First-principles data

HSE06 hybrid DFT run on LaAg2AlPb (I4mm), 1 + 1 superlattice (remark: doubtful: it includes the strain energy of another functional's geometry) finished: ΔHf = -0.4 eV atom⁻¹
DFT (PBEsol) run on K2O6TiZr (Cm), 1 + 1 superlattice (remark: doubtful) finished: hole conductivity effective mass (directional harmonic mean) = 4.170 m_e
PET-OMat-S (machine-learned potential) run on Al2CIrNi4Ru (P4mm), 1 + 1 superlattice finished: bulk modulus = 197 GPa
mBEEF run on C3Hf4S (Cmmm) finished: average DOS within approximately ±0.4 eV of the Fermi level = 0.237 states/eV per atom
rev-vdW-DF2 run on NbW3 (Immm) finished: average DOS within approximately ±0.4 eV of the Fermi level = 0.427 states/eV per atom
PET-OMat-S (machine-learned potential) run on rock-salt ZnTe (Fm-3m) finished: atomic volume = 24 Å³ per atom [lab value: ZnTe (F-43m): volume = 28.22 Å³/atom (diffraction)]
rSCAN run on AsIn4P2Sb (I-4) finished: ΔHf = -0.3 eV atom⁻¹
MACE-MPA-0 (machine-learned potential) run on Al2MnPd (P4/mmm) (remark: doubtful: it relaxed to a cell whose proportions differ from the given one's by over 8%) finished: C44 = 95.54 GPa, Poisson's ratio νH in the Hill approximation = 0.292, longitudinal wave velocity of the polycrystalline aggregate = 5.286 km/s, shear sound speed (polycrystalline) = 2.866 km/s, Debye temperature derived from elastic moduli = 399.8 K